TiHfCN (P4/mmm) by MS2 => volume 11.0 Å³/atom
trigonal ordered Ga0.75Al0.25P (P3m1) by DFT (PBE) => volume 20.9 Å³/atom
hexagonal CdSe by r2SCAN meta-GGA => volume 28.9 Å³/atom [lab value: volume = 28.05 Å³/atom (diffraction)]
tetragonal ordered Sc0.5Ga0.5N (P4/mmm) by PET-MAD-S 1.6 (machine-learned potential) => volume 10.5 Å³/atom
hexagonal W2TaReS8 (P-6m2) by r²SCAN+D3(BJ) => volume 18.3 Å³/atom
monoclinic Mg2GeSiN4 (Pc) by DFT (PBE) => volume 11.4 Å³/atom
TiWAl6 (C2/m) by PET-OMat-S (machine-learned potential) => volume 15.4 Å³/atom
monoclinic MgCd2HgTe4 (Cm) by MACE-MPA-0 (machine-learned potential) => volume 36.4 Å³/atom
trigonal KRbAl2Ge2O8 (P3), ε_biax = +2% in the (0001) plane by SevenNet-0 (machine-learned potential) => volume 16.9 Å³/atom
orthorhombic PbZrO3 (Amm2), ε_biax = +3% in the (001) plane by MACE-MPA-0 (machine-learned potential) => volume 15.7 Å³/atom [lab value: unstrained PbZrO3 (Amm2): volume = 14.36 Å³/atom (diffraction)]
orthorhombic ZrCr3N4 (Cmmm), at a pressure of 3 GPa by CHGNet 0.3.0 (machine-learned potential) => volume 9.5 Å³/atom
cubic Rb2KAsF6 (Fm-3m) by DFT (PBEsol) => volume 18.7 Å³/atom
tetragonal Tc2Al (I4/mmm), -2.25% strain applied along the [001] axis by r2SCAN meta-GGA => volume 13.8 Å³/atom
rhombohedral Ga3ScO6 (R3) by GFN1-xTB (tight binding) => volume 10.1 Å³/atom
trigonal Co2NiCu2 (P3m1) by DFT (PBEsol) => volume 10.7 Å³/atom
ZrPtSi (Pnma) by vdW-DF-cx => volume 16.3 Å³/atom [lab value: volume = 16.17 Å³/atom (295 K, diffraction)]
rock-salt YSe (Fm-3m) by MACE-MPA-0 (machine-learned potential) => volume 24.1 Å³/atom [lab value: volume = 23.19 Å³/atom (diffraction)]
tetragonal Ba2TiTaO6 (P4/mmm), ε_biax = -2% in the (001) plane by SevenNet-l3i5 (machine-learned potential) => volume 13.4 Å³/atom
GaAlNAs (R3m) by PET-MAD-S 1.6 (machine-learned potential) => volume 16.0 Å³/atom
monoclinic Ge2ZnO3 (C2/m) by r2SCAN meta-GGA => volume 13.6 Å³/atom
InC (P63/mmc) by r2SCAN meta-GGA => volume 16.3 Å³/atom
HfTa3O8 (Cmmm) by SevenNet-l3i5 (machine-learned potential) => volume 10.6 Å³/atom
rhombohedral ordered NiGa0.25Al1.75 (R3m) by MACE-MPA-0 (machine-learned potential) => volume 15.2 Å³/atom
trigonal Hf3SiNb2N6 (P-3m1) by MACE-MPA-0 (machine-learned potential) => volume 11.0 Å³/atom
tetragonal NiCuIn4 (I422) by PET-OMat-S (machine-learned potential) => volume 19.3 Å³/atom
tetragonal IrRh2Sn (I4/mmm), +3.6% strain applied along the [001] axis by DFT (PBEsol) => volume 15.3 Å³/atom
ZrNbN2 (Imma) by r2SCAN meta-GGA => volume 11.4 Å³/atom
marcasite-type RuAs2 (Pnnm), +1.5% strain applied along the [010] axis by RPBE => volume 17.6 Å³/atom [lab value: unstrained RuAs2 (Pnnm): volume = 16.61 Å³/atom (diffraction)]
hexagonal Zn2Sc2O5 (P63/mmc) by DFT (PBE) => volume 12.6 Å³/atom
cubic TaPtSi (F-43m) by DFT (PBEsol) => volume 17.5 Å³/atom
trigonal GaBSb2 (P3m1) by PET-MAD-S 1.6 (machine-learned potential) => volume 23.2 Å³/atom
h-BaTiO3, +1% strain applied along the [1-100] axis by r2SCAN meta-GGA => volume 13.3 Å³/atom [lab value: unstrained BaTiO3 (P63/mmc): volume = 13.21 Å³/atom (296 K, diffraction)]